Computed values

Q: What does PBEsol give for ScAlO₃ (space group Cm) (-0.8% [100] uniaxial strain) (remark: doubtful)?
A: The me* is 1.63 m_0.

Task: estimate the PW91 result for a sheet of Sn2SiGeSe8 (+4.8% biaxial strain in its plane).
Answer: IP 6.2 eV

Task: estimate the PBEsol result for Al2AsSb (space group F-43m) (-1.5% biaxial strain in the (001) plane).
Answer: calculated smallest direct gap 0.432 eV

Q: What does MACE-MPA-0 (machine-learned potential) give for wurtzite GaAs (space group P63mc) (+2% biaxial strain in the (10-10) plane, other dimensions held) (remark: without LO-TO splitting)?
A: The maximum zone-center phonon frequency (no LO-TO splitting) is 234 1/cm.
In experiments on GaAs (P63mc), the highest zone-centre phonon is 267 cm⁻¹ (nanostructure, Raman scattering at room temperature).

Q: What does LDA give for 1T-TiSe₂ (under 1.5 GPa)?
A: The N(E) within ~0.2 eV of EF is 0.343 states/eV per atom and the mean Fermi velocity ⟨vF⟩ is 3.891 10⁵ m/s.

Q: What does r2SCAN give for AuIn₂Sn₂ (space group C2/c) (+3.6% uniaxial deformation along [001], cell otherwise fixed) (remark: doubtful)?
A: The E_strained − E_unstrained is 6.870 meV/atom.

Task: estimate the PBE result for CuAlS₂ (space group Pmn2₁).
Answer: density ρ 3.384 g/cm3, average nearest-neighbor distance ⟨dNN⟩ 2.239 Å, lattice parameter a 3.802 Å, b 7.500 Å, cell parameter along the c axis 5.322 Å and ⟨dNN⟩ (Al site, 4-fold coordination) 2.307 Å
Experiment gives CuAlS2 (chalcopyrite, I-42d) a density of 3.47 g/cm³.

Task: estimate the vdW-DF-cx result for Mg₃Cd₃Zn₂S₈ (space group C2/m) (under 1.5 GPa).
Answer: atomic volume 18 Å3/atom

Task: estimate the PBEsol result for Cu2O (space group Pn-3m) (+1.6% biaxial strain in the (001) plane).
Answer: E_strained − E_unstrained 0.667 meV/atom and average in-plane stress (σxx + σyy)/2 (tensile > 0) 0.652 GPa

Q: What does HSE06 give for a sheet of CrCl3?
A: The net magnetization is 0.8 Bohr magnetons per atom.

Q: What does PBE give for In₃Ga₃Al₂N₈ (space group Cm) (+3% biaxial (100) strain at constant perpendicular cell length)?
A: The mh* (harmonic average over directions) is 0.305 m_0, the E_strained − E_unstrained is 24.74 meV/atom and the average in-plane stress (σxx + σyy)/2 (tensile > 0) is 9.493 GPa.

Q: What does PBEsol give for SrBi₂TiO₆ (space group R32)?
A: The calculated smallest direct gap is 0.713 eV.

Task: estimate the PBEsol result for ZrMnAu (space group C2/m).
Answer: lattice parameter a 10.92 Å, b 3.031 Å, cell parameter along the c axis 6.627 Å, density ρ 11.07 g/cm3, average nearest-neighbor distance ⟨dNN⟩ 2.704 Å and β (conventional cell) 110.2 deg

Task: estimate the r2SCAN result for Tl₃BiF₆ (space group Fm3̄m) (under 2 GPa).
Answer: calculated smallest direct gap 2.713 eV

Q: What does r2SCAN give for CoF₃ (space group Pm3̄m) (remark: doubtful)?
A: The N(E) within ~0.4 eV of EF is 0.656 states/eV per atom and the spin polarization near the Fermi level is -90.16 %.

Task: estimate the MACE-MPA-0 (machine-learned potential) result for Si₃GeSn₂ (space group Imm2) ((001) in-plane biaxial strain of -2%).
Answer: E_strained − E_unstrained 4.581 meV/atom and average in-plane stress (σxx + σyy)/2 (tensile > 0) -1.479 GPa

Q: What does WC give for spinel CdCr₂Se₄ (+1% [111] uniaxial strain)?
A: The maximum site-projected spin moment is 3.248 Bohr magnetons.

Q: What does vdW-DF-cx give for rutile NbO₂ (space group P4₂/mnm)?
A: The N(E) within ~0.2 eV of EF is 0.504 states/eV per atom.

Task: estimate the MACE-MPA-0 (machine-learned potential) result for Nb3Co3GeSi2 (space group P-6).
Answer: VRH shear modulus G 93.90 GPa, VRH Young's modulus 244.7 GPa, c11 292.4 GPa, c12 139.4 GPa, c13 176.4 GPa and c33 298.0 GPa

Task: estimate the PBEsol result for Mo₆CaS₈ (space group R3̄) (+0.8% [0001] uniaxial strain).
Answer: E_strained − E_unstrained 0.615 meV/atom and σ (uniaxial, tension positive) 1.441 GPa

Q: What does r2SCAN give for GeSb₂Te₄ (space group R3̄m) ((0001) in-plane biaxial strain of +1.2%) (remark: doubtful)?
A: The N(E) within ~0.2 eV of EF is 0.343 states/eV per atom.

Q: What does LDA give for a free-standing 2D crystal of TiPt₂S₂Se₄?
A: The calculated E_gap is 0.6 eV.

Q: What does LDA give for CoNiGe₄ (space group R3̄m)?
A: The atomic volume is 14 Å3/atom.

Task: estimate the r2SCAN result for Pd₆GeBi (space group R3̄m) ((0001) in-plane biaxial strain of +1.5%).
Answer: N(E) within ~0.2 eV of EF 0.533 states/eV per atom, E_strained − E_unstrained 4.853 meV/atom and average in-plane stress (σxx + σyy)/2 (tensile > 0) 3.247 GPa